Calculated properties

When Ge2Sc2Te5 (Cm) is calculated with PBE, the mean atomic volume is 29.5 A^3/atom.
Measurements on unstrained MnBi (P63/mmc) find a volume of 24.50 Å³/atom (diffraction). We ran PBEsol on hexagonal MnBi (manganese bismuth) (P63/mmc) (ε_biax = +1.2% in the (0001) plane) and found that its mean atomic volume is 21.9 A^3/atom.